Calculated properties

r²SCAN gives Zn4Rb3As4Br (space group No. 38) a net spin moment of 0.0 μB/atom.

r²SCAN gives ordered NaBa0.8Sr0.2MgGaSe4 (space group No. 1) a net spin moment of 0.0 μB/atom.

r²SCAN predicts that Rb2Cs7OTe (space group No. 63) (remark: the magnetic order is undecided) has a net spin moment of 0.1 μB/atom.

r²SCAN gives ScAuS2 (space group No. 166) a net spin moment of 0.0 μB/atom.

r²SCAN gives FePd3 (space group R-3m) a net spin moment of 1.1 μB/atom. In the lab, FePd3 (Pm-3m) shows a net moment of 1.1 μB/atom (reduced to 0 K, by magnetic induction measurements).

r²SCAN gives Ge4O3S5 (space group P2) a net spin moment of 0.0 μB/atom.

r2SCAN+rVV10 predicts that Zn3SbTe2 (space group No. 156) has a net spin moment of 0.0 μB/atom.

r²SCAN predicts that AlLa3Te6 (space group No. 36) has a net spin moment of 0.0 μB/atom.

r²SCAN predicts that Ni5Mn5Li3Ge5 (space group No. 5) has a net spin moment of 1.0 μB/atom.

r2SCAN+rVV10 predicts that Cu2Mg5Cd3I18 (space group P321) has a net spin moment of 0.0 μB/atom.

r²SCAN gives Ti3Ca2N5 (space group No. 166) a net spin moment of 0.0 μB/atom.

r²SCAN gives Al6BeCa3O13 (space group No. 160) a net spin moment of 0.0 μB/atom.